First-principles data

crystal & space group & method & calculated minimum direct energy gap [eV] & expt. \\
\hline
rhombohedral CsGeBr₃ & No. 160 & DFT (r2SCAN) & 1.57 & - \\
RbGeCl₃ & No. 160 & DFT (r2SCAN) & 2.26 & RbGeCl3 (P21/m): optical gap 3.9 eV (powder, UV-visible absorption edge) \\